Calculated properties

Task: estimate the r2SCAN+U result for orthorhombic lanthanum molybdenum oxide La₃MoO₇ (space group Pmn2₁, orthorhombic).
Answer: V/N 14.9 Å³/atom

Task: estimate the DFT-HSE06 result for trigonal potassium aluminum molybdenum oxide KAlMo₂O₈ (space group P-3m1, trigonal).
Answer: V/N 16.1 Å³/atom

Task: estimate the DFT-r2SCAN result for tetragonal Tb-Pt-Zn compound Tb₄PtZn₃ (space group P4/mmm, tetragonal).
Answer: V/N 22.2 Å³/atom

Task: estimate the DFT-r2SCAN result for tetragonal BaO2 (space group I4/mmm).
Answer: V/N 16.6 Å³/atom
As measured, BaO2 (I4/mmm) has a volume of 16.33 Å³/atom (diffraction).

Task: estimate the DFT-r2SCAN result for hexagonal Zr₃Mo₃P₂N (space group P-62m, hexagonal).
Answer: V/N 15.0 Å³/atom

Q: What does DFT-r2SCAN give for cubic Na-Sr-Ir compound Na₂Sr₆Ir (space group Fm-3m, cubic)?
A: The V/N is 47.3 Å³/atom.

Task: estimate the DFT-HSE06 result for orthorhombic strontium tungsten oxide SrW₂O₆ (space group Pnma, orthorhombic).
Answer: V/N 13.2 Å³/atom

Q: What does DFT-r2SCAN give for monoclinic zinc zirconium niobium oxide ZnZrNb₂O₈ (space group P2, monoclinic)?
A: The V/N is 11.7 Å³/atom.